Simulation summary

formula	symmetry	case	experimental value	method	remark	result
Li3LuAs2	C2/m, #12	-	-	hybrid DFT (HSE06)	-	mean atomic volume 16.8 A^3/atom
Sr2Au3Ga	Pmm2, #25	-	-	r²SCAN+rVV10	-	near-Fermi-level density of states (DOS, window half-width ≈ 0.2 eV) 0.573 states/eV per atom
BiSb3SeTe5	Pm	-	-	PET-OMat-S+D3(BJ) (machine-learned potential)	-	bulk modulus K 35 GPa
ScGaAl2N4	Cmmm	-	-	PET-OMat-S (machine-learned potential)	-	lowest ω_opt(Γ) (< 0 if imaginary) 163.0 1/cm; average κL at 300 K 10.77 W/mK; orientation-averaged phonon thermal conductivity at 300 K for isotopically pure material 10.82 W/mK
Zr4Al	I4/m, #87	-	-	DFT (PBEsol)	-	mean atomic volume 20.9 A^3/atom
Fe2MnCo5Al4	I4/mmm, #139	-	-	BLYP	-	near-Fermi-level density of states (DOS, window half-width ≈ 0.4 eV) 0.711 states/eV per atom; spin polarisation in the vicinity of the Fermi level -42.78 %; highest spin moment of any atom 2.750 Bohr magnetons
SrZrN2	R-3m, #166	-	-	GW (G0W0@r²SCAN)	-	calculated smallest valence-to-conduction band gap at the same k-point 1.392 eV
Al3Au2Zn	P4/mmm, #123	-	-	PET-OMAD-S (machine-learned potential)	-	mean atomic volume 16.0 A^3/atom
Cs3TaO8	I-42m, #121	-	-	DFT (PBEsol)	-	bulk modulus K 30 GPa
ordered AgIn0.5Ga0.5Te2	I-42m, #121	-	-	DFT (PBEsol)	-	bulk modulus K 47 GPa
LiVTe2	P6_3/mmc, #194	-	-	DFT (PBEsol)	-	calculated smallest valence-to-conduction band gap at the same k-point 0.561 eV
IrCuIn2	Pmmm, #47	-	-	DFT (PBEsol)	-	E_form 0.02 eV atom⁻¹
TiPtSi	P6_3mc, #186	-	-	LAK	-	E_form -0.95 eV atom⁻¹
Sc3IrGa2AlGe2	Amm2	-	-	DFT (r2SCAN)	-	lattice parameter a 4.063 angstrom; lattice parameter b 11.59 angstrom; cell length c 6.634 angstrom; crystal density 6.792 g/cm3; average nearest-neighbor distance 2.633 angstrom
1T-vanadium disulfide	P-3m1, #164	-	-	r²SCAN-L	-	total magnetic moment per atom 0.30 μB/atom
monoclinic tungsten trioxide	P2_1/c, #14	under uniaxial strain of +2% in the [010] direction	unstrained WO3 (P21/c): band gap 2.7 eV (indirect)	r²SCAN0+SOC	doubtful: the cells may differ in a second way, such as a distortion that only some of them made, so their differences needn't come from the stated change	calculated bandgap energy 3.96 eV
Nb6RhNi	Pm-3	-	-	hybrid DFT (HSE06)	-	mean atomic volume 16.5 A^3/atom
SrTiN2	I-42d, #122	-	-	PET-OMat-S (machine-learned potential)	-	arithmetic mean of the Voigt and Reuss shear moduli 32.53 GPa; E_Hill 87.68 GPa; C11 200.7 GPa; C12 69.59 GPa; C13 86.15 GPa; C33 83.99 GPa
Ga2AlB2N5	R3m, #160	-	-	HISS	-	electron effective mass 0.40 mₑ
Hf2CdC	R-3m, #166	-	-	DFT (r2SCAN)	without LO-TO splitting	highest-frequency Γ mode without LO–TO splitting 593 1/cm
Cd4SrO5	I4/m, #87	-	-	DFT (r2SCAN)	-	crystal density 7.441 g/cm3; average nearest-neighbor distance 2.296 angstrom; lattice parameter a 7.528 angstrom; cell length c 4.862 angstrom; ⟨dNN⟩ (Cd site, 6-fold coordination) 2.381 angstrom
InAlSb2	P4/mmm	-	-	hybrid DFT (HSE06)	doubtful	average Fermi velocity 10.31 10⁵ m/s
Ag4CuSi	P4/mmm	-	-	PET-OMat-S (machine-learned potential)	-	E_form 0.25 eV atom⁻¹
ordered ZrSe0.25S0.75	I4mm, #107	-	-	DFT (r2SCAN)	-	E_form -1.60 eV atom⁻¹
ScTiCo2	I4/mmm, #139	-	-	DFT (r2SCAN)	doubtful	total magnetic moment per atom 0.26 μB/atom
AuInS2	R-3m, #166	-	-	PET-OMAD-S (machine-learned potential)	-	bulk modulus K 64 GPa
LaZnSbN	R3m, #160	-	-	BLYP	-	near-Fermi-level density of states (DOS, window half-width ≈ 0.2 eV) 0.381 states/eV per atom; average Fermi velocity 5.172 10⁵ m/s
HfSnO4	C2/c, #15	-	-	DFT (r2SCAN)	-	average distance from Sn to its 6 nearest neighbors 2.083 angstrom
W2Co3Al	Cmmm	-	-	DFT (PBEsol)	-	mean atomic volume 12.3 A^3/atom
NaBrF2	P6_3/mmc, #194	uniaxially strained by -1.5% along [0001], zero transverse strain	-	DFT (LDA)	-	ΔE vs. the undeformed cell 1.017 meV atom⁻¹; uniaxial tensile stress (negative in compression) -1.342 GPa
CdPbS2	R3m, #160	using the CdHgS2 cell parameters	-	MACE-MPA-0 (machine-learned potential)	-	lowest ω_opt(Γ) (< 0 if imaginary) -41.11 1/cm
MoIr3	Pm-3m, #221	-	MoIr3 (P63/mmc): volume 14.29 Å³/atom (diffraction)	DFT (PBEsol)	-	mean atomic volume 14.2 A^3/atom